DFT results

At the MACE-MPA-0 (machine-learned potential) level, Hf2ZrVN4 (Pmmm) shows an average volume per atom of 11.2 A^3/atom.
At the hybrid DFT (HSE06) level, Ca2CdPt4Ge3 (P-4m2) shows an average volume per atom of 19.5 A^3/atom.
At the DFT-PBEsol level, LaRhPdSbAs (P4/nmm) shows an average volume per atom of 20.2 A^3/atom.
At the DFT-PBEsol level, Co2Ru2GeSi (P4mm) shows an average volume per atom of 13.2 A^3/atom.
At the optPBE-vdW level, Cd2PbO4 (Pbam) shows an average volume per atom of 14.2 A^3/atom.
At the DFT (LDA) level, Ge2Bi2S5 (P-3m1) (-1.2% isotropic strain within the (0001) plane) shows an average volume per atom of 21.6 A^3/atom.
At the EAM (force field) level, FeCo3Ni4 (Immm) (+0.8% isotropic strain within the (100) plane) shows an average volume per atom of 11.1 A^3/atom.
At the DFT (r2SCAN) level, In2Al2P3Sb (R3m) shows an average volume per atom of 25.0 A^3/atom.
At the hybrid DFT (HSE06) level, PdAgZnIn (F-43m) shows an average volume per atom of 16.9 A^3/atom.
At the PET-OMat-S (machine-learned potential) level, LaIr2GaSi (I4mm) shows an average volume per atom of 18.5 A^3/atom.
According to MS1, La2Ni4CuSi3 (P-4m2) (-1.5% isotropic strain within the (110) plane) has an average volume per atom of 15.8 A^3/atom.
According to DFT-PBEsol, SrCaAu2Al2 (P-3m1) has an average volume per atom of 23.0 A^3/atom.
At the PET-OMat-S (machine-learned potential) level, CsCoC4O4 (I-4) (-0.5% biaxial strain in the (001) plane) shows an average volume per atom of 19.6 A^3/atom.
At the MACE-MPA-0 (machine-learned potential) level, YPtSiGe (Amm2) shows an average volume per atom of 19.3 A^3/atom.
At the DFT-PBEsol level, FeCoCl3I (P1) shows an average volume per atom of 28.6 A^3/atom.
According to DFT-PBEsol, Pb4SnSTe4 (I4/mmm) has an average volume per atom of 31.7 A^3/atom.
At the hybrid DFT (HSE06) level, Cu2SnTe3 (Imm2) (at 1 GPa) shows an average volume per atom of 28.4 A^3/atom.
At the rVV10 level, tantalum ditelluride (R-3m) shows an average volume per atom of 28.3 A^3/atom. Measurements on TaTe2 (C2/m) find a volume of 26.32 Å³/atom (diffraction).
According to DFT-PBEsol, Co4Au5 (I4/mmm) (AFM, alternating (001) planes) has an average volume per atom of 14.3 A^3/atom.
At the r2SCAN+D3(BJ) level, CI2Se4 (Pna21) (at 6 GPa) shows an average volume per atom of 24.0 A^3/atom.
According to DFT-PBEsol, TlSe-type InGaSe2 (I4/mcm before relaxation) has an average volume per atom of 24.5 A^3/atom.
At the DFT-PBEsol level, cubic perovskite strontium ferrate(IV) shows an average volume per atom of 10.9 A^3/atom.
According to DFT (r2SCAN), LiScPdGe (P-43m) (-1% biaxial strain in the (111) plane) has an average volume per atom of 16.2 A^3/atom.
According to PET-OMat-S (machine-learned potential), InMnGe (P4/nmm) has an average volume per atom of 17.8 A^3/atom.